When Mo (bcc, Im-3m) is measured, the mean surface energy is 2.2 J/m². Within r2SCAN+rVV10, a (110) slab of Mo [Im-3m, no. 229] is found to have a surface energy of 3.4 J/m2.

A (001) slab of V3C2 [Cmcm, no. 63] was studied in r2SCAN+rVV10, where its surface energy equals 3.0 J/m2.

chalcopyrite Ga0.5Al0.5N was studied in r2SCAN+rVV10, where its energy of formation equals -1.2 eV/atom.

A (110) slab of BeTe [F-43m, no. 216] was studied in band alignment (HSE06, as a correction to r2SCAN+rVV10), where its margin for making hydrogen at pH 7 by HSE06 equals 1.00 eV, its margin for making oxygen at pH 7 by HSE06 equals 0.30 eV and its limiting margin for splitting neutral water by HSE06 at the most stable face equals 0.30 eV.

Within r2SCAN+rVV10, against HSE06's band edges, interstitial P in CdIn4Sb4Se [R3m] is found to have a defect's donor level, below the conduction-band bottom of 0.31 eV.

A (001) slab of ordered ZnTe0.75Se0.25 [I-42m, no. 121] was studied in r2SCAN+rVV10, where its surface energy equals 0.6 J/m2.

Within DFT-r2SCAN, DyCoCd [Cmcm, no. 63] (remark: 4f levels left out) is found to have a calculated band gap of 0.0 eV.

Within DFT-r2SCAN, LaNb4O6 [P4/mmm, no. 123] is found to have an energy of formation of -2.6 eV/atom.

Within DFT-r2SCAN, LaPtSi2 [Cmcm, no. 63] is found to have a mean energy of a set of vacancies of 1.80 eV.

Within r2SCAN+rVV10, the (010) surface of Sb4Se3S3 [Pmc21] is found to have a surface energy of 0.4 J/m2.

In the lab, SrTeO3 (C2) shows a volume of 17.89 Å³/atom (295 K, diffraction). SrTeO3 [P21/m] was studied in DFT-HSE06, where its volume equals 17 Å³/atom.

Within DFT-r2SCAN, Y2Hf2N3 [R-3m, no. 166] is found to have an energy above competing phases of 40 meV/atom, a cohesive energy of 6.72 eV/atom and a states at Fermi level of 0.32 per eV per atom.

La4Rh3 [I-43d, no. 220] was studied in r2SCAN+rVV10, where its density equals 8.07 g/cm³, its energy above competing phases equals -11 meV/atom, its cohesive energy equals 5.62 eV/atom and its states at Fermi level equals 0.72 per eV per atom.

gamma-Li2BeSiO4 was studied in an optimally tuned hybrid, where its calculated band gap equals 9.7 eV.

Within DFT (LDA), a (21-30) slab of Er3CuAl3Si2 [P-62m, no. 189] is found to have a surface energy of 1.6 J/m2.

Within r2SCAN (on a learned potential's structures, which DFT didn't relax again where its forces were small, with any size correction from that potential's own relaxations), In2Si2O7 [C2/m, no. 12] is found to have a migration barrier for interstitial H along the easiest path of 0.786 eV.